Computed values

vdW-DF-C09 predicts that the AuCrO$_2$ (11$\bar{2}$0) surface (R$\bar{3}$m, No. 166) (film thickness 9.1 Å) has a theoretical bandgap energy of 0.20 eV. DFT-PBEsol gives the wurtzite MgO (11$\bar{2}$0) surface (P6$_3$mc, No. 186) (film thickness 6.6 Å) an ionization potential of 5.70 eV. Experimentally, MgO (Fm-3m) has an ionisation energy of 9.1 eV (UPS). MACE-MPA-0 (machine-learned potential) predicts that HfVNiSi2 (I-4m2) has a cell volume per atom of 14.6 A^3/atom. DFT-PBEsol predicts that the (001) surface of rock-salt YBi (Fm-3m) (15.6 Å film) has a work function Φ of 4.10 eV. optB88-vdW gives a sheet of FeTaSe4 (Cm) (1 layer) (remark: doubtful: it includes the strain energy of another functional's geometry) a formation energy of -0.41 eV atom⁻¹. DFT (LDA) predicts that Cd replacing Cu ($\mathrm{Cd_{Cu}}$) (site 4 of 4) in PdCu$_7$ (Pmmm, No. 47) (Cd doping level: 3.57%) has a unit-cell edge length a of 2.610 angstrom, a cell length b of 5.149 angstrom, a lattice parameter c of 6.934 angstrom, a mean distance between the dopant and its 12 nearest neighbours of 2.631 angstrom and a change in average atomic volume of 1.985 %. PET-OMat-S (machine-learned potential) predicts that Au replacing Zn ($\mathrm{Au_{Zn}}$) (site 1 of 2) in CdZn$_2$Te$_3$ (P3m1, No. 156) (1 out of 8) has a substitutional energy of 1.07 eV. HSE06@PBE predicts that the ordered Mg$_{0.25}$Zn$_{0.75}$O (010) surface (Amm2, No. 38) (film thickness 11.7 Å) (remark: doubtful: the k-points may have missed a band edge, or a crossing of bands) has a theoretical bandgap energy of 0.24 eV. Experimentally, Mg0.25Zn0.75O (alloy, P63mc) has a band gap of 3.83 eV (film, optical absorption). PBE+D3 gives Cs3HBr2 (P-6m2) (remark: doubtful: it includes the strain energy of another functional's geometry) a formation energy of -1.59 eV atom⁻¹. DFT-PBEsol gives the TlAs (110) surface (F$\bar{4}$3m, No. 216) (film thickness 13.5 Å) a work function Φ of 4.65 eV. DFT-PBE gives the SnO$_2$ (0001) surface (P3$_2$21, No. 154) (film thickness 6.4 Å) a conduction band minimum below the vacuum level of 6.58 eV. Measurements on SnO2 (P42/mnm) find an electron affinity of 4.8 eV. DFT-PBEsol predicts that the ordered Sc$_{0.5}$In$_{0.5}$N (110) surface (P4/mmm, No. 123) (film thickness 4.5 Å) has a conduction band minimum below the vacuum level of 3.80 eV. PBE0@PBE predicts that a 2D form of AlSe (C2/m, No. 12) (4-layer-thick film) has a conduction band minimum below the vacuum level of 2.96 eV. PW91 predicts that the (010) surface of VPtNi (Imm2) (5.5 Å film) (remark: doubtful: it includes the strain energy of another functional's geometry) has an E$_{surf}$ of 2.91 J m⁻². DFT-r2SCAN predicts that the α-quartz GeO$_2$ (0001) surface (film thickness 9.6 Å) (remark: doubtful: it includes the strain energy of another functional's geometry) has an E$_{surf}$ of 0.61 J m⁻². MACE-MPA-0 (machine-learned potential) gives the neutral O vacancy ($\mathrm{V_{O}}$) in Zr$_3$O (P6$_3$22, No. 182) (24-atom supercell, Zr-rich conditions) an energy of formation of 0.09 eV.